## CsLiCu$_2$Br$_4$ (I222)
PBEsol results
orientationally averaged effective hole mass (harmonic average): 1.511 m_e
G$_H$: 4.02 GPa
E$_{VRH}$: 10.63 GPa
Poisson's ratio ν$_H$ in the Hill approximation: 0.324
longitudinal acoustic velocity (polycrystalline average): 1.976 km/s

## Ca3LaGe2 (Pmc21)
r²SCAN results
length of lattice vector a: 4.812 Å
length of lattice vector b: 9.185 Å
lattice constant c: 7.732 Å
crystallographic density D$_x$: 3.930 g/cm³
mean nearest-neighbour (NN) spacing: 3.048 Å
shortest interatomic distance: 2.970 Å

## Ti$_3$CN$_2$ (P4/nmm)
LDA results
DOS within ~0.4 eV of E$_F$: 0.347 states/eV per atom

## Cs$_3$F$_2$Cl (P-3m1), (10-10) surface, 11.4 Å film
HSE06 results
electron affinity: 1.1 eV

## SnBi$_4$S$_7$ (P-3m1), P-on-S substitution (PS) (site 2 of 4), 1 in 21
LDA results
remark: doubtful: it includes the strain energy of another functional's geometry
energy of substitution: 1.5 eV

## Cs2HgClBr3 (Immm)
PBEsol+D3(BJ) results
electron effective mass m*: 0.56 m_e

## Sn$_2$Ge$_3$C (Imm2), (100) surface, 7.8 Å film
HSE06 results
calculated min. direct gap: 0.681 eV

## tetragonal strontium titanium oxide (I4/mcm)
PBEsol0 results
calculated widest gap in the density of states around E$_F$: 4.116 eV
calculated electronic gap between occupied and empty levels: 4.116 eV
experiment: band gap = 3.26 eV (perovskite, single crystal, 3 K, optical absorption)

## YCo2Si2 (I4/mmm)
vdW-DF3-opt2 results
DOS within ~0.2 eV of E$_F$: 0.570 states/eV per atom

## Li$_2$Ba$_2$SbBi (P-6m2), (11-20) surface, 9.8 Å film
LDA results
E$_{vac}$ − E$_{VBM}$: 3.4 eV

## W$_2$Mo$_4$C$_5$Si (P3m1)
r²SCAN+SOC results
formation energy per atom: -0.1 eV per atom

## ScMnRh$_2$ (Fm-3m)
PBEsol results
DOS within ~0.4 eV of E$_F$: 0.460 states/eV per atom
spin polarization near the Fermi level: 41.87 %
largest single-site spin moment (m$_{max}$): 3.662 μB

## Hf$_3$ZrS$_5$Se$_3$ (P3m1), Lu-on-Hf substitution (LuHf) (site 2 of 3), 1 in 9
rVV10 results
calculated electronic gap between occupied and empty levels: 0.000 eV

## Sc$_3$AsS$_2$ (C2/m), Ge-on-As substitution (GeAs), 1 in 5
WC results
remark: doubtful: it includes the strain energy of another functional's geometry
energy of substitution: 1.0 eV

## La$_3$Zn$_8$GaIn$_3$ (P-1), middle pair
HSE06 results
remark: doubtful: it includes the strain energy of another functional's geometry
pairwise interaction energy ΔE$_{int}$ (positive = repulsive): 0.046 eV

## TiSn$_3$S$_8$ (P2/m), sheet, 1 layer
HSE06+D3 results
cleavage energy E$_{cl}$: 0.2 J/m²

## In$_3$GaTeSe$_3$ (Pmn2$_1$), neutral Se on the Ga site (SeGa), 32-atom cell
OFR2 results
cell spin magnetic moment: 1 μB
largest single-site spin moment (m$_{max}$): 0.330 μB

## In$_2$GeSTe$_2$ (P3m1)
r²SCAN results
DOS within ~0.4 eV of E$_F$: 0.285 states/eV per atom

## AgCu$_2$PS$_4$ (Pmn2$_1$), Mn-on-Ag substitution (MnAg), 1 in 4
PBEsol results
cell spin magnetic moment: 4 μB
largest single-site spin moment (m$_{max}$): 3.425 μB

## Ta$_3$W$_2$ (I4/mmm), neutral H in an interstitial position (H$_{i}$), 25-atom cell, W-rich
PET-OMat-S (machine-learned potential) results
formation energy E$_f$: -0.4 eV

## Nb3Br8, neutral Br vacancy (site 3 of 4) in a sheet, 33-atom cell
HSE06 results
remark: doubtful
vacuum work function: 4.7 eV

## AuSnBi (R3)
r²SCAN results
mean atomic volume: 27 Å³ per atom

## Ti$_6$RuCu$_5$ (Cmm2), (010) surface, 13.1 Å film
LDA results
DOS within ~0.2 eV of E$_F$: 0.844 states/eV per atom

## TiMo4S8Se2, sheet
HSEsol results
remark: doubtful
electron affinity: 5.7 eV